Calculated properties

Q: What does PBE+D3(BJ) give for monoclinic ordered RbCsSe1.5S1.5 [Cm, monoclinic] (remark: doubtful)?
A: The harmonic average of the effective mass of holes over crystal directions is 2.957 mₑ.

Q: What does MACE-MPA-0+D3(BJ) (machine-learned potential) give for orthorhombic MgPbZnS3 [Imm2, orthorhombic] (remark: without LO-TO splitting)?
A: The ω_max(Γ) is 279 1/cm.

Q: What does GLLB-SC give for orthorhombic ordered SrHf0.5Ti0.5O3 [Amm2, orthorhombic] (+3% biaxial strain in the (001) plane, other dimensions held) (remark: doubtful)?
A: The harmonic average of the effective mass of holes over crystal directions is 1.731 mₑ.

In the lab, unstrained LaNi5 (P6/mmm) shows a volume of 14.46 Å³/atom (diffraction).
Q: What does PBEsol give for CaCu5-type LaNi5 (-1.6% biaxial strain in the (0001) plane)?
A: The volume is 13.4 Å3/atom.

Q: What does WC give for cubic MnFe2Si [Fm-3m, cubic]?
A: The N(E) within ~0.2 eV of E_F is 1.004 states/eV per atom, the Fermi velocity averaged over the Fermi surface is 1.297 10⁵ m/s, the spin polarization around the Fermi energy is 98.20 % and the maximum local spin moment is 2.341 μ_B.

Task: estimate the PET-OMAD-S (machine-learned potential) result for wurtzite MgO (+1% biaxial strain in the (10-10) plane).
Answer: elastic strain energy 1.030 meV/atom and direction-averaged in-plane stress σ_ip (positive for tension) 1.426 GPa

Task: estimate the PBE+D3(BJ) result for Cs5RbI6 [P-3m1].
Answer: computed band gap 3.90 eV

Q: What does PBE give for β-Sn [I41/amd, tetragonal] (-3% biaxial strain in the (001) plane)?
A: The strain component in the direction normal to (001) is 2.061 %.

Task: estimate the r2SCAN result for 3R-CuAlO2.
Answer: CBM effective mass 0.72 mₑ

Task: estimate the HSE06@PBE result for trigonal ordered W0.5Mo0.5S1.5Se0.5 [P3m1, trigonal] (+2% biaxial strain in the (0001) plane, other dimensions held).
Answer: computed minimum direct band gap 1.367 eV

Q: What does r2SCAN+rVV10 give for rhombohedral ReSTe [R3m, rhombohedral]?
A: The electronic density of states at the Fermi level N(E_F) is 0.875 states/eV per atom and the Fermi velocity averaged over the Fermi surface is 3.021 10⁵ m/s.

Task: estimate the PBE result for cubic Fe7Ni [Im-3m, cubic].
Answer: unit cell dimension a 5.719 angstrom, density 7.983 g/cm3, average nearest-neighbour interatomic distance 2.476 angstrom, minimum distance from Fe to its nearest neighbors 2.476 angstrom and maximum first-shell bond length around iron 2.476 angstrom

Q: What does RPBE give for Y2ScAlN4 [P2/m]?
A: The volume is 12.7 Å3/atom.

Task: estimate the SevenNet-0 (machine-learned potential) result for LaAlSi [I41md] (-1.2% biaxial strain in the (001) plane).
Answer: elastic strain energy 2.218 meV/atom and direction-averaged in-plane stress σ_ip (positive for tension) -1.284 GPa

Q: What does MACE-MPA-0+D3(BJ) (machine-learned potential) give for trigonal Hg3Zn3S5Se [P3m1, trigonal] (+2% biaxial strain in the (0001) plane)?
A: The volume is 23.6 Å3/atom.

Q: What does revPBE give for hexagonal Pb3Si [P63mc, hexagonal]?
A: The N(E) within ~0.2 eV of E_F is 0.327 states/eV per atom.